Computed values

PET-OMat-S (machine-learned potential) predicts that BCCuNi (#38) (remark: without LO-TO splitting) has a highest phonon wavenumber at q = 0 (without LO–TO splitting) of 1135 cm^-1.
rigid-ion Morse (force field) gives α-Al₂O₃ (P = 5 GPa) (remark: without LO-TO splitting) a highest phonon wavenumber at q = 0 (without LO–TO splitting) of 945 cm^-1. Measurements on Al2O3 (corundum, R-3c) at ambient pressure find a highest zone-centre phonon of 751 cm⁻¹ (ceramic, Raman backscattering).
DFT-PBEsol gives InN₃Sc₂ (#164) (remark: without LO-TO splitting) a highest phonon wavenumber at q = 0 (without LO–TO splitting) of 629 cm^-1.
SevenNet-l3i5 (machine-learned potential) predicts that PbSSeZn (#160) (remark: doubtful: it relaxed to a cell whose proportions differ from the given one's by over 8%; without LO-TO splitting) has a highest phonon wavenumber at q = 0 (without LO–TO splitting) of 245 cm^-1.
PET-OMAD-S (machine-learned potential) predicts that GeSi₂ (#44) (P = 0.5 GPa) (remark: without LO-TO splitting) has a highest phonon wavenumber at q = 0 (without LO–TO splitting) of 479 cm^-1.
MACE-MPA-0 (machine-learned potential) gives Fe₅Mn (#164) (remark: without LO-TO splitting) a highest phonon wavenumber at q = 0 (without LO–TO splitting) of 179 cm^-1.
PET-OMat-S (machine-learned potential) predicts that ordered Zr₀.₅Hf₀.₅Cu (#51) (remark: without LO-TO splitting) has a highest phonon wavenumber at q = 0 (without LO–TO splitting) of 225 cm^-1.
DFT-PBEsol predicts that rock-salt SnTe (remark: without LO-TO splitting) has a highest phonon wavenumber at q = 0 (without LO–TO splitting) of 38 cm^-1. Experimentally, it has a zone-centre TO phonon of 3.2 meV (rock salt, 4 K).
PET-MAD-S 1.6+D3(BJ) (machine-learned potential) gives a free-standing 2D crystal of Sb₂SeTe₂ (+2% equibiaxial in-plane strain) (remark: without LO-TO splitting) a highest phonon wavenumber at q = 0 (without LO–TO splitting) of 186 cm^-1.
SevenNet-0 (machine-learned potential) predicts that Fe₃Pd₂ (#139) (remark: without LO-TO splitting) has a highest phonon wavenumber at q = 0 (without LO–TO splitting) of 351 cm^-1.
MACE-MPA-0 (machine-learned potential) predicts that Lu₄O₄Se₄Ti (#12) (remark: without LO-TO splitting) has a highest phonon wavenumber at q = 0 (without LO–TO splitting) of 544 cm^-1.
MACE-MPA-0 (machine-learned potential) predicts that a free-standing 2D crystal of IPW (+3% equibiaxial in-plane strain) (remark: without LO-TO splitting) has a highest phonon wavenumber at q = 0 (without LO–TO splitting) of 259 cm^-1.